{"compound": "β-UO3", "space_group": "P21", "method": "r2SCANh", "calculated band gap [eV]": 2.8, "lab value": "band gap = 2.17 eV (experimental value quoted from Idriss)"}